Simulation summary

Pb3Se4Sn (space group C2/m) was studied in DFT-LDA, where its formation enthalpy equals -0.5 eV/atom.
Within r2SCAN meta-GGA, B4Ta (space group P6_3/mmc) is found to have a resistivity ρ at 300 K of 14 μΩ cm.
NiAs-type CuSn (space group P6_3/mmc) (+1% biaxial strain in the (0001) plane) was studied in MS-B86bl, where its mean atomic volume equals 19 Å³/atom. Measurements on unstrained CuSn (P63/mmc) find a volume of 19.33 Å³/atom (diffraction).
Within rSCAN, Ge5N8Si (space group F-43m) (-1.5% biaxial strain in the (111) plane) is found to have a calculated minimum vertical band gap of 2.546 eV.
Within MACE-MPA-0 (machine-learned potential), BiLaO6Ru (space group P312) is found to have a Hill-averaged shear modulus GH of 33.30 GPa, a Young's modulus (Voigt–Reuss–Hill average) of 90.49 GPa, a C11 of 170.4 GPa, a C12 of 108.0 GPa, a C13 of 78.85 GPa and a C33 of 119.7 GPa.
Cd2Sn2ZnSe5 (space group R3m) was studied in PET-MAD-S 1.6 (machine-learned potential), where its formation enthalpy equals -0.5 eV/atom.
B2BaO6Y (space group R-3) was studied in r2SCAN meta-GGA, where its lowest zone-centre optic mode frequency (negative when imaginary) equals 32.38 cm^-1.
Within GFN1-xTB (tight binding), 2H-S2W (space group P6_3/mmc) (at 2 GPa) is found to have a mean atomic volume of 17 Å³/atom. As measured, S2W (P63/mmc) at ambient pressure has a volume of 17.68 Å³/atom (diffraction).